Ir8Al in No. 139; r2SCAN meta-GGA; V/N 14.3 Å³/atom
Rb3Tl3Cl2Br4 in Cm; HSE06 hybrid DFT; formation energy -1.49 eV per atom
Ge2Si in C2; HSE06 hybrid DFT; calculated maximum gap around the Fermi energy 1.281 eV; calculated occupied-unoccupied gap 1.281 eV
(001)-oriented RuInO4 surface in No. 13, 5.2 Å thick film; PBEsol+DMFT (remark: not the ground state); largest paramagnetic-state d-shell local moment at long times 0.905 μB; highest instantaneous on-site magnetic moment of the d electrons 1.679 μB
CaSc2Pd2 in P4/mbm, (100) surface, 7.8 Å film; HSE06 hybrid DFT; DOS within ~0.2 eV of EF 0.656 states/eV per atom
(100)-oriented Au3Al2 surface in No. 62, 6.0 Å thick film; r2SCAN+D4; DOS within ~0.2 eV of EF 0.349 states/eV per atom
(100)-oriented CaPtSiGe2 surface in No. 107, 13.1 Å thick film; PET-MAD-S 1.6 (machine-learned potential); surface energy σ 0.87 J/m^2
CmO2 in No. 225, oxygen-site chlorine, 1/16 substitution; DFT (PBEsol); lattice parameter a 5.451 Å; average distance from the dopant site to its 4 nearest neighbors 2.517 Å; ΔV_atom/V_atom 5.346 %
(100)-oriented Ta3Al2 surface in No. 127, 13.8 Å thick film; MGGAC; work function Φ 4.44 eV
HfNi2Si2 in No. 139, silicon-site iron, 1/10 substitution; HSE06 hybrid DFT (remark: doubtful); substitution energy 2.39 eV
chalcopyrite CuAlSe2, copper-site platinum, 1/8 substitution; HSE06 hybrid DFT; calculated maximum gap around the Fermi energy 1.133 eV; calculated occupied-unoccupied gap 0.000 eV; net μ_spin per cell 1 μB; maximum atom-resolved spin moment 0.499 μB [experiment: undoped CuAlSe2 (I-42d): band gap 2.61 eV (diffuse reflectance)]
Hf2MnCo3 in No. 194, hafnium-site molybdenum, 1/12 substitution; DFT (PBEsol) (remark: not the ground state); lattice parameter a 4.818 Å; c-axis lattice parameter 7.741 Å; average distance from the dopant site to its 16 nearest neighbors 2.809 Å; ΔV_atom/V_atom -0.811 %
(010)-oriented ZnSe surface in No. 59, 18.4 Å thick film; DFT (PBEsol); calculated direct gap Eg,dir 1.498 eV [experiment: ZnSe (F-43m): band gap 2.7 eV (p-type)]
CdP2 in No. 33, cadmium-site gold, 1/8 substitution; BLYP (remark: doubtful: it includes the strain energy of another functional's geometry); substitution energy 0.90 eV
AgCu2 in No. 227, neutral copper vacancy, 24-atom simulation cell; r2SCAN meta-GGA; DOS within ~0.4 eV of EF 0.296 states/eV per atom
NbCrTe5 in P21/m, (100) surface, 8.8 Å film; MS-B86bl; total magnetic moment per atom 0.30 μB per atom
Sn4Si4C5Ge3 in P1, neutral Si vacancy (site 1 of 4), 32-atom cell; DFT (PBEsol); mean outward relaxation of the nearest neighbours around the defect -0.438 Å; maximum atomic displacement in the host lattice 1.962 Å
MgPt5Ag2 in No. 12; HSE06 hybrid DFT; DOS within ~0.4 eV of EF 0.488 states/eV per atom
IrMoO5 in No. 38; DFT-LDA (remark: doubtful); DOS within ~0.4 eV of EF 0.372 states/eV per atom
Al3B3P4As2 in Cm, In substituting for B (next to 1 As and 3 P), 1 in 6; PET-MAD-S 1.6 (machine-learned potential); substitution energy -0.46 eV
(100)-oriented LaRhAgGa2 surface in No. 129, 4.3 Å thick film; r2SCAN meta-GGA; DOS within ~0.2 eV of EF 0.478 states/eV per atom
coldwellite (Pd3Ag2S), (001) surface plane, 3.6 Å thick film; DFT (PBEsol); surface energy σ 1.21 J/m^2
(110)-oriented VMnRuCo surface in No. 216, 8.2 Å thick film; optB86b-vdW (remark: doubtful); work function Φ 4.93 eV
Sn2InSbSe5 in Cmc21, sheet, 1 layer; HSE06 hybrid DFT; calculated direct gap Eg,dir 1.724 eV